Simulation summary

crystal & symmetry & case & theory & remark & volume [Å³/atom] & observed \\
\hline
Ti8Ir & I4/mmm & at 12 GPa & GFN1-xTB (tight binding) & - & 15.8 & - \\
Ba2TaO4 & I4/mmm & - & HSE12s & - & 15.7 & - \\
ordered Sn0.625Ge0.375O & P4mm & P4mm order with 17% unlike pairs & r²SCAN+rVV10 & - & 15.9 & - \\
MoCu2 & I4/mmm & - & MS2 & - & 12.6 & - \\
Al2TaC2 & Immm & at 1.5 GPa & DFT-r2SCAN & - & 11.8 & - \\
Ni5PtSi3 & Amm2 & - & DFT-PBEsol & doubtful: it relaxed to a cell whose proportions differ from the given one's by over 8% & 11.6 & - \\
SrPd5 & F-43m & - & DFT-HSE06 & - & 18.1 & SrPd5 (P6/mmm): volume 18.37 Å³/atom (diffraction) \\
Co2NiCu3Sn2 & Pm & +1% uniaxial strain along [001] & DFT-PBEsol & - & 13.0 & - \\
Y4Hf3 & I4/mmm & - & DFT-HSE06 & doubtful: it relaxed to a cell whose proportions differ from the given one's by over 8% & 28.5 & - \\
Bi & I4/mmm & - & PET-MAD-S 1.6 (machine-learned potential) & - & 31.0 & Bi (R-3m): volume 35.39 Å³/atom (diffraction) \\
Ca6CTeCl6 & P4/mmm & - & PET-OMat-S (machine-learned potential) & - & 27.1 & - \\
C6H3F3 & C2/c & - & PET-MAD-S 1.6+D3(BJ) (machine-learned potential) & - & 10.8 & volume 11.65 Å³/atom (233 K, diffraction) \\